Computed values

trigonal CoCdCsH<sub>6</sub> (P312) by DFT-PBEsol => calculated direct gap E<sub>g</sub>,dir 1.780 eV
monoclinic C<sub>5</sub>H<sub>4</sub>N<sub>2</sub>O<sub>2</sub> (P2<sub>1</sub>/m), 4 GPa by r²SCAN+D3(BJ) => calculated direct gap E<sub>g</sub>,dir 2.932 eV
tetragonal GaHg<sub>2</sub>NaO<sub>4</sub> (I-42m) by vdW-DF3-opt1 (remark: doubtful: the gap is so narrow that the bands may be crossed or inverted) => calculated direct gap E<sub>g</sub>,dir 0.084 eV
baddeleyite-type TiO<sub>2</sub> (P2<sub>1</sub>/c), +3% [010] uniaxial strain, lateral dimensions fixed by DFT (r2SCAN) => calculated direct gap E<sub>g</sub>,dir 2.744 eV [experimental value: unstrained TiO2 (anatase, I41/amd): smallest direct gap 3.5 eV]
BaAgSeF (P4/nmm) by revPBE0 => calculated direct gap E<sub>g</sub>,dir 2.969 eV
monoclinic ZrMgLi<sub>2</sub>SeS<sub>3</sub> (Pm) by HSEsol => calculated direct gap E<sub>g</sub>,dir 1.353 eV, hole effective mass m<sub>h</sub>* harmonically averaged over directions 0.650 mₑ
monoclinic HfSn<sub>2</sub>F<sub>8</sub> (C2/m) by hybrid DFT (HSE06) => calculated direct gap E<sub>g</sub>,dir 5.154 eV
SrPb2SnTe4 (P4/mmm), +0.75% shear strain between [110] and [001] by hybrid DFT (HSE06) => calculated direct gap E<sub>g</sub>,dir 1.225 eV, hole effective mass m<sub>h</sub>* harmonically averaged over directions 0.177 mₑ
SrSnZr2O6 (R3) by LDA (VWN) => calculated direct gap E<sub>g</sub>,dir 3.012 eV
CsNa2P (Fm-3m) by HSEsol => calculated direct gap E<sub>g</sub>,dir 1.689 eV, hole effective mass m<sub>h</sub>* harmonically averaged over directions 0.332 mₑ
β-GaCuO<sub>2</sub>, [001] axis strained uniaxially by -2.4% by mBEEF => calculated direct gap E<sub>g</sub>,dir 0.292 eV [experimental value: unstrained GaCuO2 (Pna21): band gap 1.47 eV (powder, diffuse reflectance absorption edge)]
triclinic Nb<sub>2</sub>O<sub>5</sub> (P-1) by GW (G0W0@HSE06) => calculated direct gap E<sub>g</sub>,dir 4.973 eV [experimental value: Nb2O5 (orthorhombic, Pbam): band gap 3.5 eV]
In6S7 (P21/m), +1.5% biaxial strain in the (001) plane by M08-SO (remark: doubtful: the step to a band edge, which was taken from another method's bands, may not hold here) => calculated direct gap E<sub>g</sub>,dir 2.775 eV [experimental value: unstrained In6S7 (P21/m): band gap 0.93 eV (optical band-edge spectroscopy)]
trigonal HfCaN<sub>2</sub>O<sub>8</sub> (P-3), keeping the SrHfN<sub>2</sub>O<sub>8</sub> lattice by hybrid DFT (HSE06) => calculated direct gap E<sub>g</sub>,dir 5.811 eV
Mg2GaAl3O8 (R3m), +1.2% biaxial strain in the (10-10) plane by DFT-PBEsol => calculated direct gap E<sub>g</sub>,dir 3.229 eV
rhombohedral AuRb<sub>2</sub>Cs<sub>3</sub>SbAs (R3m) by hybrid DFT (HSE06) => calculated direct gap E<sub>g</sub>,dir 1.769 eV, hole effective mass m<sub>h</sub>* harmonically averaged over directions 0.999 mₑ